Simulation summary

When Cd6SeS2Te3 in P31m, No. 157 is calculated with DFT-PBEsol, the incompressibility is 47 GPa.
We ran GFN1-xTB (tight binding) on AgCu3Cl4 in P-43m, No. 215 and found that its polycrystalline shear modulus in the Voigt-Reuss-Hill approximation is 10.11 GPa, its aggregate Young's modulus Y (VRH) is 28.59 GPa, its highest zone-center phonon frequency of the computed cell is 246.4 cm^-1, its enthalpy of mixing ΔH_mix from the F-43m end members CuCl and AgCl is -6.924 meV atom⁻¹, its Hill-averaged Poisson ratio is 0.414 and its vL (polycrystal) is 4.098 km s⁻¹.
When Ti2Hf(0 1 0) surface in C2/m, No. 12 (9.2 Å thick layer) is calculated with DFT-PBE, the density of states N(E) averaged over approximately EF ± 0.2 eV is 1.194 states/eV per atom.
When B2 RhY(1 1 0) surface (4.8 Å thick layer) is calculated with PET-MAD-S 1.6 (machine-learned potential), the surface energy σ is 1.30 J/m^2.
We ran DFT-PBEsol on Ga4Na in I4/mmm, No. 139 and found that its formation energy per atom is -0.14 eV per atom.
We ran DFT-PBE on a (110) surface slab of ordered CoGa0.5Al0.5 (~8 Å thick, outermost Al replaced by In) and found that its workfunction is 4.54 eV.
We ran DFT-PBEsol on CsBaI3 in Pnma (remark: doubtful: a label or description may not fit the structure that was computed) and found that its calculated VBM–CBM gap is 3.61 eV.
We ran DFT (LDA) on a neutral vacancy on the Si sublattice (VSi) in ordered Sn0.5Si0.5O2 in Cmmm, No. 65 (+1.5% biaxial strain in the (010) plane ({110} in the parent tetragonal cell), 24-atom supercell, referenced to the pure elements) (remark: doubtful: it includes the strain energy of another functional's geometry) and found that its formation energy is 13.34 eV.
When Zn substituting for B (next to 3 N) in B4N3As in Pmm2 (1 in 16) is calculated with MACE-MPA-0 (machine-learned potential), the substitution energy is 1.85 eV.
When a 2D slab of Bi4Sb2Te9 in Cm, No. 8 (1L) is calculated with PBE+D3(BJ), the ⟨dNN⟩ is 3.053 angstrom, the distance between the outermost atomic planes is 7.577 angstrom, the lattice parameter a is 4.310 angstrom and the unit cell dimension b is 22.43 angstrom.
When CuCo in P-6m2, No. 187 is calculated with EAM (force field), the polycrystalline shear modulus in the Voigt-Reuss-Hill approximation is 60.97 GPa, the aggregate Young's modulus Y (VRH) is 159.9 GPa, the elastic constant C11 is 236.2 GPa, the elastic constant C12 is 120.5 GPa, the elastic constant C13 is 71.93 GPa and the elastic constant C33 is 267.9 GPa.
When MoLiO3 in R-3c, No. 167 is calculated with PET-MAD-S 1.6 (machine-learned potential), the cell volume per atom is 10.2 Å^3/atom.
When Ga3K in Fm-3m, No. 225 is calculated with DFT-PBEsol, the formation energy per atom is 0.12 eV per atom.
When Sc2YN3(10-10) surface in P-3m1, No. 164 (5.6 Å thick layer) is calculated with DFT-PBEsol, the ⟨dNN⟩ is 2.018 angstrom, the slab thickness d between the centres of the outermost atoms is 4.145 angstrom and the smallest interatomic separation is 1.973 angstrom.
Experiment gives SrTiO3 (I4/mcm) a band gap of 3.22 eV (perovskite, single crystal, 8 K, photoluminescence). When tetragonal STO in I4/mcm, No. 140 is calculated with hybrid DFT (HSE06), the calculated VBM–CBM gap is 3.40 eV.
When ordered Na0.5Li0.5Ag3I4 in F-43m, No. 216 is calculated with PBE+D3 (remark: doubtful: it includes the strain energy of another functional's geometry), the enthalpy of mixing ΔH_mix from the P-43m end members LiAg3I4 and NaAg3I4 is 3.815 meV atom⁻¹.
We ran DFT (r2SCAN) on a neutral Te-on-Sb antisite (next to 4 Se and 2 Te) in Sb4Se3Te3 in P-1 (30-atom cell, from the pure elements) (remark: doubtful: it includes the strain energy of another functional's geometry) and found that its formation energy is 0.98 eV.
We ran DFT (r2SCAN) on ordered In0.5Ga0.5As(1 0 0) surface in Pmn21, No. 31 (16.5 Å thick layer) and found that its surface energy σ is 0.50 J/m^2.
We ran PBE+D3(BJ) on a 2D slab of Sb2S3 (antimony sulfide) in R-3m, No. 166 (2-layer slab) and found that its electron affinity (EA) is 5.11 eV.
When VTaN2 in Amm2, No. 38 is calculated with DFT-PBE, the calculated VBM–CBM gap is 0.00 eV.
We ran DFT-PBEsol on the (010) surface of MgZn3O4 in Cm (6.5 Å film) and found that its ⟨dNN⟩ is 1.903 angstrom, its slab thickness d between the centres of the outermost atoms is 5.013 angstrom and its smallest interatomic separation is 1.861 angstrom.
We ran HSE06@PBE on rock-salt strontium telluride(1 1 0) surface (11.7 Å thick layer) and found that its IP is 4.49 eV.
We ran mBJ on ordered LiGa0.5In0.5O2 in C2221, No. 20 and found that its average electron effective mass is 0.51 mₑ.
When Cs4PBr in R-3m, No. 166 is calculated with PET-OMat-S (machine-learned potential), the elastic constant C44 is 4.23 GPa.